Computed values

According to r2SCAN meta-GGA, hexagonal InKS₂ (P6₃/mmc) has a compression modulus of 50 GPa.
At the r2SCAN meta-GGA level, hexagonal Cu₃Sb₄V₂ (P6₃/mmc) shows a compression modulus of 98 GPa.
At the r2SCAN meta-GGA level, Pb2Ti3O8 (C2/m) shows a compression modulus of 76 GPa.
At the r2SCAN+rVV10 level, orthorhombic InLa₃Te₆ (Cmc2₁) shows a compression modulus of 39 GPa.
At the r2SCAN+rVV10 level, orthorhombic AgC₃N₃O (Pbca) shows a compression modulus of 24 GPa.
At the r2SCAN meta-GGA level, cubic AlV₄W₃ (Im3̄m) shows a compression modulus of 236 GPa.
According to r2SCAN meta-GGA, TiO(SO4) (C2/c) has a compression modulus of 72 GPa.
According to r2SCAN meta-GGA, TiNb5C4 (C2/m) has a compression modulus of 235 GPa.
According to r2SCAN+rVV10, trigonal MnS₄Zn₃ (P3m1) has a compression modulus of 76 GPa.
According to r2SCAN+rVV10, tetragonal SSiTh (I4/mmm) has a compression modulus of 111 GPa.
At the r2SCAN meta-GGA level, tetragonal Al₃Co₄Ta (I4/mmm) shows a compression modulus of 198 GPa.
According to r2SCAN meta-GGA, tetragonal Cu₂YZn₉ (I4₁/amd) has a compression modulus of 106 GPa.
At the r2SCAN meta-GGA level, monoclinic Al₃Cr₄LuMg₄S₁₆ (P2/m) shows a compression modulus of 84 GPa.
According to r2SCAN+rVV10, rhombohedral Li₂Pb₂S₃ (R3̄m) has a compression modulus of 53 GPa.
According to DFT-LDA, triclinic Ca₃Ga₃N₅ (P1̄) has a compression modulus of 115 GPa.
At the r2SCAN+rVV10 level, rhombohedral In₃Mg₂Na₃ (R3̄m) shows a compression modulus of 30 GPa.
According to r2SCAN+rVV10, hexagonal antiperovskite Ba₃NSb (P6₃/mmc) has a compression modulus of 31 GPa.
At the r2SCAN meta-GGA level, triclinic O₃₂PdZr₁₅ (P1) shows a compression modulus of 139 GPa.
At the r2SCAN meta-GGA level, trigonal Al₂GdGe₂ (P3̄m1) shows a compression modulus of 77 GPa.
According to r2SCAN meta-GGA, orthorhombic FeGaMn₄ (Cmmm) has a compression modulus of 105 GPa.
At the r2SCAN+U level, monoclinic LiMnO₄Ti (C2/c) shows a compression modulus of 123 GPa.
According to r2SCAN+rVV10, orthorhombic BiTe₃Zr₄ (Pmmn) has a compression modulus of 50 GPa.
According to r2SCAN+U, triclinic Li₂Mn₂O₁₁Si₄ (P1̄) has a compression modulus of 78 GPa.
According to r2SCAN meta-GGA, hexagonal Al₃C₄Ti₂ (P6₃/mmc) has a compression modulus of 205 GPa.
At the r2SCAN+rVV10 level, tetragonal As₂CuGa₃Te₂ (P4̄m2) shows a compression modulus of 66 GPa.
At the r2SCAN meta-GGA level, orthorhombic C₄FeY₂ (Ibam) shows a compression modulus of 150 GPa.
At the r2SCAN+rVV10 level, CoMo3Sb4O4F36 (P1) shows a compression modulus of 17 GPa.
At the r2SCAN meta-GGA level, tetragonal FeMn₅ (P4/mmm) shows a compression modulus of 81 GPa.
In the lab, Br3Cr (R-3) shows a bulk modulus of 23 GPa (rhombohedral layered, ambient-pressure phase, 300 K, high-pressure X-ray powder diffraction). At the r2SCAN+rVV10 level, rhombohedral Br₃Cr shows a compression modulus of 22 GPa.
According to r2SCAN+rVV10, orthorhombic Ag₂HgSSe₃Si (Pmn2₁) has a compression modulus of 52 GPa.
At the r2SCAN meta-GGA level, ZrCu2Cd (Fm-3m) shows a compression modulus of 127 GPa.
According to r2SCAN meta-GGA, monoclinic As₂Au (C2/c) has a compression modulus of 70 GPa.